Simulation summary

Crystal	Space group	System	Method	Remark	top zone-centre optical mode [cm-1]	measured
PbGeMoO6	P312	-	PET-MAD-S 1.6 (machine-learned potential)	without LO-TO splitting	737	-
Pb2NI	R-3m	-	SevenNet-0 (machine-learned potential)	without LO-TO splitting	255	-
orthorhombic SiSe2	-	+1.5% biaxial strain in the (001) plane, other dimensions held	r²SCAN+D3(BJ)	without LO-TO splitting	508	unstrained SiSe2 (bulk chain structure of edge-sharing tetrahedra, Ibam): highest zone-centre phonon 515 cm⁻¹ (Raman)
AlGaIn2O6	R3	-	SevenNet-0 (machine-learned potential)	without LO-TO splitting	626	-
CdPbTe2	P3m1	-	PET-OMat-S (machine-learned potential)	without LO-TO splitting	138	-
Ga5InP3As3	P3m1	-	DFT-PBE	without LO-TO splitting	360	-
Zn3Sr2BaO6	C2	-	MACE-MPA-0 (machine-learned potential)	without LO-TO splitting	560	-
B2 LuAu	-	-	DFT-PBEsol	without LO-TO splitting	87	-
Sn3Pb3STe5	Pmmm	-	PET-OMAD-S (machine-learned potential)	without LO-TO splitting	139	-
AlCo2W	P4/mmm	on the lattice of NbCo2Al	DFT-PBE	without LO-TO splitting	321	-
Al2Ni3Mn	P4/mmm	-	PET-OMat-S (machine-learned potential)	without LO-TO splitting	341	-
FeP2	Pnnm	on the lattice of FeAs2	DFT-PBEsol	without LO-TO splitting	383	-